DFT results

Task: estimate the DFT (PBEsol) result for Na$_3$Ba$_3$Sb$_2$Bi (P$\bar{6}$2m).
Answer: average electron effective mass 0.18 m0

Task: estimate the r2SCAN meta-GGA result for LuGa3 (Pm-3m).
Answer: E$_f$ -0.51 eV atom⁻¹
When it is measured, the formation enthalpy is -209 kJ/mol, or -0.541 eV/atom (high-temperature direct synthesis calorimetry).

Q: What does DFT (PBEsol) give for YScZr6Cu4 (I4mm) (remark: doubtful: it relaxed to a cell whose proportions differ from the given one's by over 8%)?
A: The electronic DOS in a window of about ±0.4 eV centered on the Fermi energy is 0.895 states/eV per atom.

Q: What does DFT (PBEsol) give for SrAu4Sb4 (I4/m)?
A: The a-axis lattice constant is 9.591 Å, the unit cell dimension c is 5.274 Å, the crystallographic density D$_x$ is 9.327 g/cc and the average nearest-neighbor distance ⟨d$_{NN}$⟩ is 2.715 Å.

Q: What does DFT (PBEsol) give for Ba$_2$PH (P4/nmm)?
A: The directional harmonic mean hole mass ⟨1/m$_h$*⟩⁻¹ is 0.379 m0, the G$_H$ is 15.08 GPa, the Hill Young's modulus E$_H$ is 39.99 GPa, the single-crystal elastic constant C11 is 52.36 GPa and the single-crystal elastic constant C12 is 38.21 GPa.

Task: estimate the TM result for the In-Au-Sn-Bi compound InAu$_2$SnBi (C2/m).
Answer: electronic DOS in a window of about ±0.2 eV centered on the Fermi energy 0.407 states/eV per atom

Q: What does PET-OMat-S (machine-learned potential) give for iron palladium nickel silicide (Fe$_2$Pd$_5$Ni$_2$Si) (P4/mmm)?
A: The G$_H$ is 55.80 GPa, the Hill Young's modulus E$_H$ is 149.5 GPa, the single-crystal elastic constant C11 is 223.7 GPa, the single-crystal elastic constant C12 is 102.2 GPa, the single-crystal elastic constant C13 is 137.3 GPa and the single-crystal elastic constant C33 is 194.4 GPa.

Q: What does PBEsol+DMFT give for Hf$_3$VS$_4$Te$_4$ (P3m1)?
A: The maximum dynamically screened moment of a d shell in the paramagnetic state is 1.498 μ_B, the maximum short-time (τ = 0) d-shell moment is 2.359 μ_B and the ratio of the quasiparticle effective mass to the band mass is 2.379.